DFT results

Ag2Cu7 (space group C2/m), (100) surface, 5.2 Å film; r2SCAN; work function 4.4 eV
titanium telluride TiTe2 (space group R-3m), 2D slab, 2L; HSE06+D3(BJ) (remark: doubtful); work function 4.8 eV [experimental value: TiTe2 (1T-CdI2 type, P-3m1): work function 5.5 eV ((001) face, very-low-energy electron diffraction)]
potassium zinc antimonide K4ZnSb2 (space group R-3m), (10-10) facet, film thickness 6.9 Å; r²SCAN+D3(BJ); work function 2.9 eV
MnCoCdSi (space group P4mm), (110) surface, 3.9 Å film; PBEsol; work function 4.6 eV
VPd7 intermetallic (space group I4/mmm), (100) facet, film thickness 9.7 Å; PBEsol; work function 5.0 eV
nickel tin antimonide NiSnSb (space group R-3m), (0001) facet, film thickness 14.1 Å; rMS-RPBEl; work function 4.4 eV
Au3Ag intermetallic (space group P6_3/mmc), (0001) facet, film thickness 4.8 Å; PBEsol (remark: doubtful); work function 5.3 eV
MgNi2In intermetallic, thin (10-10)-oriented layer, slab thickness of about 11 Å, indexed in the ordered cell, In atoms nearest the surface replaced with Ga; r2SCAN; work function 4.5 eV
Ru5Co intermetallic (space group R32), (10-10) facet, film thickness 6.6 Å; r2SCAN; work function 4.4 eV
Ba2RhNi2 intermetallic (space group R-3m), (11-20) facet, film thickness 8.5 Å; HISS; work function 2.2 eV
Hf2NiZnN (space group P4/nmm), (100) surface, 13.6 Å film; PBEsol; work function 3.8 eV
Mn4CoAl5 (space group P4/mmm), (110) surface, 7.8 Å film; r2SCAN; work function 4.6 eV